First-principles data

## Ca₄(CN₂)N₂ in Pnma, orthorhombic, V_{Ca} defect, 4c lattice site at (0.38, 0.25, 0.88) in reduced coordinates
r²SCAN with HSE06 band edges results
charge-state transition level (+1/+2) referenced to the VBM: 0.80 eV
charge-state transition level (+1/+2) under the CBM: 1.99 eV

## Sr₃Pt₂Sb₃ in Cmcm, orthorhombic
r²SCAN+rVV10 results
Pt-site Vzz: 12.7 ×10²¹ V/m²
(Vxx − Vyy)/Vzz at the Pt site: 0.24

## MgZn7Se8 in F-43m, Mn on Mg's site, in the growth that favours it most
r²SCAN with HSE06 band edges results
E_f(q = +2, EF = E_VBM): 0.36 eV
E_f(q = +1, EF = E_VBM): 0.05 eV
E_f(q = 0, EF = E_VBM): 0.00 eV

## amorphous ZnSnO3, interstitial Co
HSE06 results
remark: this method failed its lab check; a learned potential made the glass; often metastable
standard deviation of the (+4/+3) charge transition level above the VBM across sites: 0.46 eV

## alpha-Cs3Sb2Cl9 in P321
revTPSS results
length of lattice vector a: 7.827 Å
lattice constant c: 9.397 Å
experimental value: a = 7.633, c = 9.345 Å (diffraction)

## TiSn₃O₈ in Immm, orthorhombic, Nb_{Ti} defect, at the chemical potential limit most favorable to the defect
r²SCAN with HSE06 band edges results
remark: further charges may be stable
E_f(q = +1, EF = E_VBM): -2.83 eV
E_f(q = 0, EF = E_VBM): 0.22 eV

## La₆RuRhIn₂ in R3̄, rhombohedral
r2SCAN results
33 component of the elastic stiffness tensor in Voigt notation: 63.7 GPa
44 component of the elastic stiffness tensor in Voigt notation: 21.2 GPa
14 component of the elastic stiffness tensor in Voigt notation: -0.2 GPa

## Sc₂PtAl₃ in P6₃/mmc, hexagonal
r2SCAN results
Pt-site Vzz: 2.70 ×10²¹ V/m²
(Vxx − Vyy)/Vzz at the Pt site: 0.00

## MgGeAs₂(001) (I4̄2d) covered by MgSiAs₂(001) (I4̄2d), fit 2
r²SCAN+rVV10 with dielectric-dependent hybrid r²SCAN band edges results
remark: not checked against measurements
conduction band discontinuity ΔEc (positive if higher in MgSiAs₂): 0.09 eV

## ordered LaGe₀.₅Si₀.₅ in C2/m, monoclinic
r2SCAN results
calculated Eg: 0.00 eV

## ordered Sc₀.₂₅Ga₀.₇₅N in Cm, monoclinic
r2SCAN results
root mean square displacement (RMSD) of N along the crystallographic a axis at 298 K: 0.068 Å
square root of the b-axis mean-square displacement of N at 298 K: 0.068 Å
rms displacement of N along c at 298 K: 0.067 Å

## PaOBr in P2/m
r²SCAN+rVV10 results
mean Bader atomic volume of protactinium: 20.7 Å³
mean Bader atomic volume of oxygen: 11.5 Å³
mean Bader atomic volume of bromine: 34.3 Å³

## BaFe(BO₃)₂ in P1̄, triclinic
r²SCAN + SOC results
magnetocrystalline anisotropy constant: 1.06 MJ/m³

## Ba2CaLa in P4mm
r2SCAN results
Ca-site Vzz: 0.90 ×10²¹ V/m²
(Vxx − Vyy)/Vzz at the Ca site: 0.00
magnitude of the Ca quadrupole coupling constant: 0.892 MHz
highest-frequency Ca NQR line: 0.191 MHz

## Nb₂PdS₅ in C2/m, monoclinic, electrons in the conduction band
r²SCAN + SOC results
remark: The undoped crystal's own electrons and holes change the coefficient by 10 μV/K or more up to 10²⁰ per cm³ at 300 K, up to 10²¹ at 600 K and up to 10²¹ at 900 K, and the second set's often at heavier doping and lower temperature too. Those values, of which some even have their sign reversed, hang on the overlap, and on giving electrons and holes the same relaxation time. r2SCAN can close a real gap
Seebeck coefficient S at T = 600 K and doping concentration 1e+19 cm⁻³: -9 μV K⁻¹

## Ba2Bi2O7 in Imma, interstitial H, in equilibrium with the phases into which the crystal would decompose
r²SCAN with HSE06 band edges results
formation energy ΔEf with the Fermi level at the center of the bandgap: -0.61 eV

## MnFe₂Al₃ in Pmmm, orthorhombic
r2SCAN results
intraband plasma frequency: 2.77 eV
rms band velocity at the Fermi level: 3.17 ×10⁵ m/s
product of resistivity and mean free path: 22.5 ×10⁻¹⁶ Ω m²
smallest intraband plasma frequency: 2.60 eV
ħω_p (max): 3.03 eV
resistivity–mean free path product along the best axis: 19.6 ×10⁻¹⁶ Ω m²

## MnIn₂OsO₈ in Cmmm, orthorhombic
r²SCAN+U results
Mn-site Vzz: -3.47 ×10²¹ V/m²
(Vxx − Vyy)/Vzz at the Mn site: 0.09
magnitude of the Mn quadrupole coupling constant: 27.7 MHz
highest-frequency Mn NQR line: 8.28 MHz

## MnCuP in Pnma, orthorhombic
r²SCAN + SOC results
orbital magnetic moment of manganese with spins along the b axis: 0.004 μ_B
orbital moment of Mn for a-axis magnetisation: 0.005 μ_B

## Ba3ZrIr2O9 in P63/mmc, 193Ir Mössbauer spectrum
r2SCAN results
quadrupole splitting (QS) at the Ir site: 6.47 mm/s
Ir-site Vzz: 42.0 ×10²¹ V/m²
(Vxx − Vyy)/Vzz at the Ir site: 0.00

## Hg3ZrSe2Cl6 in P-3m1
r²SCAN+rVV10 results
Hg-site Vzz: -55.3 ×10²¹ V/m²
(Vxx − Vyy)/Vzz at the Hg site: 0.09
magnitude of the Hg quadrupole coupling constant: 518 MHz
highest-frequency Hg NQR line: 259 MHz

## Ba₄IrPd in C2/c, monoclinic
r²SCAN+rVV10 results
net spin moment: 0.00 μ_B/atom

## MnO2 in I4/m
r²SCAN + SOC results
Mn orbital moment for magnetization along the c axis: -0.012 μ_B

## PtInAl in Pnma
r2SCAN results
Pt-site Vzz: -17.6 ×10²¹ V/m²
(Vxx − Vyy)/Vzz at the Pt site: 0.65